Q: What does r²SCAN+D3(BJ) give for TaPt2Se3Te3 (space group Cm) (at 2 GPa)?
A: The electronic density of states near the Fermi level (within about 0.2 eV) is 0.466 states/eV per atom.

Task: estimate the mBEEF result for UAu$_2$Si$_2$ (space group P4/nmm) (remark: not the ground state).
Answer: electronic density of states near the Fermi level (within about 0.2 eV) 1.619 states/eV per atom, spin polarization near E$_F$ 81.23 % and maximum atom-resolved spin moment 2.560 Bohr magnetons
Measurements on UAu2Si2 (I4/mmm) find an ordered moment of 0.9 μB (for U, give or take 0.1, in an up-up-down pattern of equal moments, at 2 K, by neutron diffraction and magnetisation, on a single crystal).

Task: estimate the vdW-DF2 result for V$_2$MoO$_6$ (space group P-31m).
Answer: electronic density of states near the Fermi level (within about 0.2 eV) 0.388 states/eV per atom, spin polarization near E$_F$ 85.16 % and maximum atom-resolved spin moment 1.367 Bohr magnetons

Task: estimate the PBEsol+SOC result for Ni$_3$FePt$_4$ (space group P4/mmm).
Answer: electronic density of states near the Fermi level (within about 0.2 eV) 1.404 states/eV per atom, maximum atom-resolved spin moment 2.893 Bohr magnetons and magnitude of the largest atomic orbital magnetic moment 0.071 Bohr magnetons

Q: What does LDA give for LaIrCoSi$_2$ (space group I-4m2)?
A: The electronic density of states near the Fermi level (within about 0.2 eV) is 0.513 states/eV per atom.

Q: What does r²SCAN+rVV10 give for La$_4$PtNi$_2$Pd (space group Pmm2)?
A: The electronic density of states near the Fermi level (within about 0.2 eV) is 0.761 states/eV per atom.

Task: estimate the r2SCAN result for CaMgCu2As2 (space group P-3m1) (on the lattice of CaMgCu2P2).
Answer: electronic density of states near the Fermi level (within about 0.2 eV) 0.063 states/eV per atom

Q: What does HSEsol give for Au3Sn (space group Fm-3m)?
A: The electronic density of states near the Fermi level (within about 0.2 eV) is 0.202 states/eV per atom.